Computed values

BeHgZn2S4 (R3m) by HSE06 → theoretical smallest direct gap 2.092 eV
trigonal Ba3HfFe2O9 (P-3m1), neutral Ba monovacancy (site 1 of 2), simulation box of 30 atoms by r2SCAN → net spin moment of the cell 16.08 μB, largest spin moment on one atom 3.321 μB
1T-palladium diselenide by rVV10 → density of states within about 0.4 eV of the Fermi level 0.434 states/eV per atom
Hf2Ti2S5Se3 (Pm), neutral Cu interstitial, 24-atom cell, from the pure elements by r2SCAN (remark: doubtful: it includes the strain energy of another functional's geometry) → defect formation energy 0.1 eV
Sr6AuN (C2/m), neutral N vacancy, 32-atom cell by r2SCAN+rVV10+SOC → density of states within about 0.4 eV of the Fermi level 0.770 states/eV per atom
L12 NbRh3 by MACE-MPA-0 (machine-learned potential) → volume 15 Å³/atom; vs lab value: volume = 14.43 Å³/atom (diffraction)
tetragonal Ag6InAl (P4/mmm), neutral Al monovacancy, simulation box of 32 atoms by HSEsol → density of states within about 0.4 eV of the Fermi level 0.272 states/eV per atom
tetragonal MgTaRh2 (P4/mmm) by PBEsol → bulk modulus 136 GPa
tetragonal CuZn2GaTe4 (I-42m), Sb incorporated on the Te sublattice, site fraction 1/16 by r2SCAN → lattice constant a 6.053 Å, lattice constant c 12.18 Å, mean distance from the doped site to its 4 nearest neighbours 2.578 Å, change in volume per atom -0.170 %
pyrite-type lead dioxide (Pa-3), Cu incorporated on the Pb sublattice, site fraction 1/8 by HSE03 → theoretical gap between filled and empty levels 0.000 eV, net spin moment of the cell 1 μB, largest spin moment on one atom 0.870 μB
orthorhombic InGa2As2Sb(100) surface (Imm2), film thickness 4.2 Å by PBEsol+D3 → theoretical smallest direct gap 1.464 eV
trigonal HfSn4S3Se7 (P3m1), neutral Se monovacancy (site 7 of 7), 45-atom supercell, referenced to the pure elements by PET-OMat-S+D3(BJ) (machine-learned potential) → defect formation energy 1.3 eV